DFT results

At the SCAN0 level, aluminum niobate in P2/c shows a computed smallest direct gap of 5.963 eV. At the DFT-r2SCAN level, TiZr3Ga2 in Fmm2 (on the lattice of HfZr3Ga2) shows a density of states within about 0.2 eV of the Fermi level of 1.041 states/eV per atom, a Drude plasma energy (mean over directions) of 3.578 eV and a resistivity times mean free path, ρλ (mean over directions) of 13.04 10⁻¹⁶ Ω m². According to DFT (LDA), rock-salt scandium nitride in Fm$\bar{3}$m has a bulk modulus of 229 GPa. Measurements on ScN (Fm-3m) find a bulk modulus of 221 GPa (powder, synchrotron XRD in a diamond anvil cell to 53.9 GPa). According to TM, Y$_{2}$Pt$_{3}$PdZn$_{2}$ in P3m1 (remark: doubtful: it includes the strain energy of another functional's geometry) has an energy of formation of -0.8 eV/atom. At the r2SCAN+rVV10 level, niobium digermanide in Fddd shows a volume of 16 Å³/atom. According to DFT (LDA), ordered Ga$_{0.75}$Al$_{0.25}$As in Cm (on the lattice of Ga3AlP4) (remark: doubtful: the gap is so narrow that the bands may be crossed or inverted) has a computed smallest direct gap of 0.412 eV. In the lab, Ga0.75Al0.25As (alloy, F-43m) shows a band gap of 1.81 eV (film, 300 K, direct, reflectivity). According to MS2, rock-salt indium phosphide has a volume of 20 Å³/atom. As measured, InP (F-43m) has a volume of 25.41 Å³/atom (diffraction). At the vdW-DF-cx+U level, SrPd$_{2}$Pt$_{2}$Ag in Imm2 shows a density of states within about 0.2 eV of the Fermi level of 0.613 states/eV per atom.